## CdY3N (space group P4/mmm)
r²SCAN results
volume: 22.4 Å³ per atom

## ordered PbCdS1.5Se0.5 (space group R3m)
HSE06 results
volume: 23.9 Å³ per atom

## Cr5W (space group Cmmm)
PBEsol results
volume: 12.0 Å³ per atom

## ordered Mg0.5Zn0.5S (space group P3m1), m/n superlattice, m = 1, n = 1
r²SCAN results
volume: 21.1 Å³ per atom

## Hg4SeTe3 (space group P3m1)
PBEsol results
volume: 33.2 Å³ per atom

## B4 zinc(II) oxide
PET-OMat-S+D3(BJ) (machine-learned potential) results
volume: 12.1 Å³ per atom
lab value: volume = 11.80 Å³/atom (diffraction)

## AlScZr (space group P3m1), m/n superlattice, m = 2, n = 2
MACE-MPA-0 (machine-learned potential) results
volume: 20.7 Å³ per atom

## ScInN2 (space group Pmm2), 3 + 3 superlattice
PBEsol results
volume: 14.8 Å³ per atom

## MoCoRhGa (space group P4/nmm), 1 + 1 superlattice
PBEsol results
volume: 13.1 Å³ per atom

## ordered MgSnSb0.5P0.5As (space group P1), m/n superlattice, m = 2, n = 2
PET-MAD-S 1.6+D3(BJ) (machine-learned potential) results
volume: 28.2 Å³ per atom

## CuLiRu2Sc4 (space group P4/mmm), m/n superlattice, m = 1, n = 1
HSE06 results
volume: 16.9 Å³ per atom

## ordered CoSi0.5Ge0.5 (space group Pm), m/n superlattice, m = 4, n = 4
HSE06 results
volume: 12.1 Å³ per atom

## InSH (space group Pm)
r2SCAN+D3(BJ) results
volume: 22.2 Å³ per atom

## Al2AuAg (space group Pm), m/n superlattice, m = 1, n = 1
HSE06 results
volume: 17.1 Å³ per atom

## β-mercuric sulfide (space group F-43m)
PBEsol results
volume: 25.5 Å³ per atom
lab value: volume = 25.05 Å³/atom (diffraction)

## Cu6PdLi (space group P4/mmm), m/n superlattice, m = 1, n = 1
MACE-MPA-0 (machine-learned potential) results
volume: 12.6 Å³ per atom